DFT (PBE) run on titanium(IV) selenide, freestanding sheet finished: lattice parameter a = 3.493 Å, average nearest-neighbor distance ⟨d_NN⟩ = 2.587 Å, vertical distance between the top and bottom atoms = 3.241 Å, mean nearest-neighbour (NN) distance of selenium for a coordination number of 3 = 2.587 Å
DFT (PBEsol) run on Cd6S5Se [P-3m1, trigonal], As substitutional on S (AsS) (site 2 of 3), 1/15 substitution finished: lattice parameter a = 3.852 Å, cell parameter along the c axis = 18.96 Å, mean dopant–neighbour distance over the 6 closest atoms = 2.747 Å, volume change per atom = 0.588 %
DFT (PBEsol) run on MgZnO2, (110) film, about 8 Å thick ({100} on the underlying cubic axes) finished: lattice parameter a = 4.237 Å, lattice parameter b = 4.245 Å, average nearest-neighbor distance ⟨d_NN⟩ = 2.109 Å, vertical distance between the top and bottom atoms = 6.476 Å
DFT (PBE) run on zinc-blende gallium monoarsenide, Te substitutional on As (TeAs), 1/16 substitution finished: lattice parameter a = 5.800 Å, mean dopant–neighbour distance over the 4 closest atoms = 2.734 Å, volume change per atom = 2.948 %
DFT (PBEsol) run on Heusler NbNi2Al finished: lattice parameter a = 5.925 Å [lab value: a = 5.976 Å (experimental value quoted from da Rocha et al.)]
DFT (PBEsol) run on Li2TiSiO5 [P4/nmm] finished: lattice parameter a = 6.434 Å, cell parameter along the c axis = 4.388 Å [lab value: a = 6.438, c = 4.4 Å (X-ray powder diffraction)]
DFT (PBEsol) run on B6N3AsP2 [Cm, monoclinic], Sn substitutional on P (SnP) (site 2 of 2), 1/4 substitution finished: lattice parameter a = 15.53 Å, lattice parameter b = 2.878 Å, cell parameter along the c axis = 4.946 Å, mean dopant–neighbour distance over the 4 closest atoms = 2.109 Å, volume change per atom = 4.225 %
DFT (PBE) run on antiperovskite Sc3InC [Pm-3m, cubic] finished: lattice parameter a = 4.557 Å, D_calc = 4.593 g/cm3, average nearest-neighbor distance ⟨d_NN⟩ = 2.467 Å, mean nearest-neighbour (NN) distance of indium for a coordination number of 12 = 3.222 Å [lab value: a = 4.54 Å (powder)]
DFT (PBEsol) run on YScIn2N4 [R3m] finished: lattice parameter a = 3.314 Å, cell parameter along the c axis = 31.92 Å
DFT (r2SCAN) run on Au3Ag3In2 [P2, monoclinic] finished: lattice parameter a = 3.104 Å, lattice parameter b = 7.868 Å, cell parameter along the c axis = 6.131 Å
DFT (PBE) run on WGeSi [Cmcm, orthorhombic] finished: lattice parameter a = 4.652 Å, lattice parameter b = 8.072 Å, cell parameter along the c axis = 4.646 Å, D_calc = 10.83 g/cm3, average nearest-neighbor distance ⟨d_NN⟩ = 2.651 Å, smallest interatomic separation = 2.650 Å
DFT (PBEsol) run on WMoO5 [Amm2, orthorhombic] finished: lattice parameter a = 3.786 Å, lattice parameter b = 3.735 Å, cell parameter along the c axis = 12.97 Å, D_calc = 6.515 g/cm3, average nearest-neighbor distance ⟨d_NN⟩ = 1.897 Å, smallest interatomic separation = 1.840 Å